| compound | space group | case | method | remark | result | experiment |
|---|---|---|---|---|---|---|
| BaWSe4 | I41/amd | +2% biaxial strain in the (001) plane | r²SCAN | - | lattice strain perpendicular to the (001) planes -0.732 % | - |
| S1 Se1 W1 | P-6m2 | +3.6% shear strain between [1-100] and [0001] | LDA | without LO-TO splitting | ω_max(Γ) 431 cm^-1 | S1 Se1 W1 (P3m1): highest zone-centre phonon 422 cm⁻¹ (film, 1 layer, 10 K, Raman) |